Calculated properties

## ZrCoGa<sub>2</sub>Al<sub>3</sub>(001) surface in Cmmm, No. 65, no spin
r2SCAN results
γ<sub>surf</sub>: 1.39 J/m2

## Nd<sub>2</sub>Cu(SO<sub>4</sub>)<sub>2</sub>(TeO<sub>3</sub>)<sub>2</sub> in P-1, No. 2
r2SCAN+U results
remark: 4f moments left out
total magnetic moment per atom: 0.00 Bohr magnetons per atom

## CsGaTe<sub>2</sub> in I4/mcm, No. 140
r2SCAN+rVV10 results
rigidity modulus: 12 GPa
E-modulus: 31 GPa

## AgGaSi<sub>3</sub>H<sub>2</sub>Br<sub>3</sub> in C2/m, No. 12
HSE06 results
calculated energy gap: 2.21 eV

## Ta<sub>6</sub>Au<sub>2</sub>C<sub>3</sub> in R-3m, No. 166, compare: mixture
PBEsol results
GGA-PBEsol atomic volume: 14.27 Å^3/atom
PBEsol formation enthalpy ΔH<sub>f</sub> at 0 K: -0.537 eV atom⁻¹

## Ca<sub>2</sub>SnSe<sub>3</sub> in C2/c, No. 15
DD-r2SCANH with spin-orbit coupling results
DD-r2SCANH minimum direct gap minus fundamental gap: 0.00 eV

## Bi<sub>3</sub>In<sub>2</sub>Ga<sub>3</sub>O<sub>12</sub> in Ia-3d, No. 230
r2SCAN results
area-weighted mean surface energy from the Wulff construction: 1.12 J/m2
particle flatness (Wulff model): 1
elongation of the crystal's equilibrium form: 1
sphericity Ψ of the equilibrium particle shape: 0.97
formation energy at a particle size of 5 nm: -1.615 eV atom⁻¹

## Cd<sub>4</sub>Ta<sub>2</sub>O<sub>9</sub>(11-3) surface in P2<sub>1</sub>/c, No. 14
r2SCAN results
γ<sub>surf</sub>: 1.13 J/m2

## wurtzite MgS in P63mc
r2SCAN+rVV10 results
enthalpy of formation: -1.65 eV atom⁻¹
experimental value: MgS (rock-salt, Fm-3m): formation enthalpy = -351 kJ/mol, or -1.82 eV/atom (298 K)

## CsTi<sub>2</sub>As<sub>2</sub>O in I4/mcm, No. 140
r2SCAN results
V/N: 22.5 Å^3/atom

## MnPdGe in Ima2, No. 46
r2SCAN results
V/N: 15.4 Å^3/atom
experimental value: MnPdGe (P-62m): volume = 15.17 Å³/atom (diffraction)

## Ti4Os5Ge in P21/m
r2SCAN results
V/N: 14.4 Å^3/atom

## Ge<sub>3</sub>Se<sub>5</sub>F<sub>2</sub> in P-1, No. 2
r2SCAN+rVV10 results
V/N: 25.4 Å^3/atom

## Ni<sub>7</sub>Zn<sub>4</sub>Te<sub>2</sub> in P4mm, No. 99
r2SCAN results
density ρ: 8.62 g/cm^3
formation energy ΔE<sub>cp</sub> relative to the most competing phases: 66 meV per atom
E<sub>coh</sub>: 3.49 eV atom⁻¹
electronic density of states at the Fermi level N(E<sub>F</sub>): 0.48 per eV per atom

## LuAu<sub>7</sub>Sc<sub>6</sub>O<sub>14</sub> in P6<sub>3</sub>/m, No. 176
r2SCAN results
total magnetic moment per atom: 0.00 Bohr magnetons per atom

## CrFe<sub>2</sub>Pt<sub>4</sub> in P4/mmm, No. 123
r2SCAN results
calculated energy gap: 0.00 eV

## Na2ThP2 in P-3m1, (0001) surface
r2SCAN results
γ<sub>surf</sub>: 0.24 J/m2

## ordered KHg<sub>0.5</sub>Cd<sub>0.5</sub>F<sub>3</sub> in P2<sub>1</sub>/c, No. 14
DD-RSH-CAM with spin-orbit coupling results
calculated energy gap: 7.34 eV

## ordered Ba<sub>0.625</sub>Sr<sub>0.375</sub>CaSi in P4mm, No. 99
HSE06 results
calculated energy gap: 0.64 eV

## Zr<sub>6</sub>TaIn<sub>3</sub>C<sub>6</sub>Bi<sub>2</sub> in P-3m1, No. 164
r2SCAN+rVV10 results
enthalpy of formation: -0.73 eV atom⁻¹

## ScSBr(001) surface in Pmmn, No. 59
r2SCAN+rVV10 results
ionisation energy: 7.01 eV

## ordered ZnSe<sub>0.75</sub>S<sub>0.25</sub> in R3m, No. 160
r2SCAN results
density ρ: 5.02 g/cm^3
formation energy ΔE<sub>cp</sub> relative to the most competing phases: 9 meV per atom
E<sub>coh</sub>: 2.93 eV atom⁻¹

## AlGe2Se6 in C222
r2SCAN+rVV10 results
total magnetic moment per atom: 0.00 Bohr magnetons per atom

## ZrTiNb<sub>2</sub>N<sub>5</sub> in Cm, No. 8
r2SCAN results
rigidity modulus: 146 GPa
E-modulus: 364 GPa

## Fe<sub>3</sub>Au<sub>2</sub> in I4/mmm, No. 139
r2SCAN results
V/N: 14.2 Å^3/atom

## La<sub>8</sub>Ni<sub>4</sub>Br<sub>7</sub> in C2/m, No. 12
r2SCAN results
enthalpy of formation: -1.33 eV atom⁻¹

## PbPa<sub>2</sub>O<sub>6</sub> in Immm, No. 71
r2SCAN results
density ρ: 10.20 g/cm^3
formation energy ΔE<sub>cp</sub> relative to the most competing phases: 24 meV per atom
E<sub>coh</sub>: 6.88 eV atom⁻¹

## LiPrCo26Ni14Al4B12 in R3m, (0001) surface
RPBE results
H adsorption energy (RPBE): -0.56 eV

## Ba<sub>3</sub>LaBC<sub>25</sub>F<sub>5</sub> in P1, No. 1
r2SCAN results
V/N: 11.8 Å^3/atom

## Be<sub>5</sub>Se<sub>3</sub>F<sub>10</sub> in R-3, No. 148
HSE06 results
calculated energy gap: 3.59 eV

## CuV<sub>3</sub>N<sub>2</sub> in P-6m2, No. 187
r2SCAN results
V/N: 10.1 Å^3/atom

## pyrite-type PtO<sub>2</sub>
r2SCAN results
enthalpy of formation: -0.57 eV atom⁻¹
experimental value: PtO2 (phase not stated): formation enthalpy = -133.3 kJ/mol